Simulation summary

hexagonal HoMnO3 (P63cm) by BLYP -> ΔE_f -2.83 eV/atom
Cr2(SO4)3 (R-3) by optB86b-vdW -> ΔE_f -1.57 eV/atom [observed: formation enthalpy = -695.7 kcal/mol (298 K)]
PbFeO(BO3) (Pnma) by optB88-vdW -> ΔE_f -1.85 eV/atom
pyrochlore La2Zr2O7 by BLYP -> ΔE_f -3.67 eV/atom [observed: formation enthalpy = -4102 kJ/mol (powder, 298 K, high-temperature oxide melt drop solution calorimetry)]